Simulation summary

Formula, Symmetry, Method, Remark, Result, expt.
LiZr8CoPd8Pb8, F-43m, r2SCAN, -, volume 21.0 Å³ per atom, -
SrO2, Pa-3, HSE06, -, calculated band gap 5.18 eV, -
BiRuO4, P1, the RPA on the spins' coupling (on r2SCAN+U's orbitals), -, lead of parallel spins by the RPA -369 meV per magnetic atom, -
GaAlI4, I41/a, HSE06, -, formation energy -0.64 eV per atom, -
Nb3Cr2In, P-1, r2SCAN, -, largest atomic moment 2.51 μB; lead of parallel spins over the best other order -264 meV per magnetic atom, -
Ni3Pt2Cu3, R-3m, r2SCAN, -, volume 12.2 Å³ per atom, -
Ca3LaAlAs4, P-43n, r2SCAN, -, density 4.11 g/cm³; energy above competing phases 43 meV/atom; cohesive energy 4.16 eV/atom, -
Ti2TaO6, C2/m, "r2SCAN+U, by a search for non-collinear orders", -, net moment with spins free to turn 0.00 μB per formula unit, -
Fe8Ti3O18, C2/m, r2SCAN+U, -, net magnetic moment 0.00 μB per atom, -
Si2CO6, I41/a, r2SCAN+rVV10, -, calculated least direct gap 6.57 eV, -
(100) Ta2CoB2 surface, P4/mbm, PBEsol, -, work function 4.50 eV, -
Sr2Co2O5, Pnma, r2SCAN+U, -, volume 13.3 Å³ per atom, Sr2Co2O5 (Ima2): volume 13.36 Å³/atom (diffraction)
CaCu3O4, Pm-3n, r2SCAN+U, -, density 5.71 g/cm³, -
(110) LuMg(NO3)5 surface, P1, r2SCAN, -, surface energy 0.22 J/m², -
Fe8O9(OH)6, C2/m, r2SCAN+U+rVV10, -, volume 9.6 Å³ per atom, -
LiMn2MoO4, I4/mmm, r2SCAN+U, -, largest atomic moment 4.19 μB; magnetisation 0.00 T; lead of parallel spins over the best other order -123.7 meV per magnetic atom, -
H2Si3CO5, Fmm2, r2SCAN+rVV10, -, density 1.78 g/cm³; energy above competing phases 45 meV/atom; cohesive energy 5.86 eV/atom, -
perovskite CaTcO3, -, HSE06, -, volume 11.5 Å³ per atom, "volume 11.56 Å³/atom (293 K, diffraction)"
Ti3BC2, Cmcm, r2SCAN, -, bulk modulus 234 GPa, -
TiMnRuAl, F-43m, r2SCAN+rVV10, -, net magnetic moment 0.00 μB per atom, -
Sc2OH4, R3m, r2SCAN, -, volume 8.2 Å³ per atom, -
perovskite CaCoH3, -, r2SCAN, -, net magnetic moment 0.00 μB per atom, -
Ba3Nb2O8, C2/c, HSE06, -, calculated band gap 6.17 eV, -
(10-12) CsZr3F13 surface, P63mc, r2SCAN+rVV10, perhaps lowered by a distortion, surface energy 0.48 J/m², -